r²SCAN, for the best-conducting or the mean polarisation gives Y$_{14}$N$_9$S$_5$ [R$\bar{3}$m] an energy of the lowest-lying plasmon mode for the most conducting or the mean polarization of 1.99 eV. r²SCAN predicts that Ti$_4$Ta$_4$Fe$_{15}$Si$_9$ [F$\bar{4}$3m] has a largest atomic magnetic moment of 1.37 Bohr magnetons, a J$_s$ of 0.03 T and a magnitude of the spin polarization at the Fermi level of 7 %. Measurements on BaFe2O4 (Cmc21) find a volume of 15.40 Å³/atom (diffraction). r²SCAN+U gives BaFe2O4 [P21] a volume of 16.3 Å3/atom. a thermal average over PBEsol's bands (fitted to HSE06's) predicts that Zn$_4$SiO$_6$ [P3] (carriers: electrons) has a conduction-band conductivity mass m*$_σ$ based on HSE06 band energies of 0.354 m_e. Boltzmann equation in PET-MAD, on a structure that the potential relaxed and DFT didn't gives Cu3TaTe4 [P-43m] (temperature: 300) a wave-like tunneling fraction of κ$_L$ at 300 K from the Boltzmann transport equation with a machine learning potential of 1.03 %, a MLIP-BTE ratio of four-phonon to total scattering for heat-conducting modes at T = 300 K of 17.0 %, a MLIP-BTE mean free path Λ$_{50}$ at 50% thermal conductivity accumulation at 300 K of 122.0 nm, an a-axis lattice thermal conductivity at 300 K (BTE, machine-learned potential) of 5.75 W m⁻¹ K⁻¹, a κ$_L$ along b at 300 K (BTE, MLIP) of 5.75 W m⁻¹ K⁻¹ and a phonon thermal conductivity along the c axis at 300 K from the BTE with an ML potential of 5.75 W m⁻¹ K⁻¹. Measurements on HoCo3B2 (P6/mmm) find a volume of 10.99 Å³/atom (diffraction). r²SCAN gives hexagonal HoCo₃B₂ [P6/mmm, #191] a volume of 10.6 Å3/atom. r²SCAN gives Mg$_3$GeSb$_4$(BF$_4$)$_4$F$_{18}$ [R$\bar{3}$] an ε$_{elec}$ from r2SCAN of 2.26. Meep, on r²SCAN+rVV10 gives Hg$_2$ZnIn$_6$P$_5$S$_4$ [I$\bar{4}$m2] (gap: HSE06, wavelength: 193, period: 100, width: 30, height: 150) a wire-grid polarizer extinction ratio at 193 nm of 20.7 dB and an optical transmission through the wire-grid polarizer (WGP) at 193 nm of 30 %.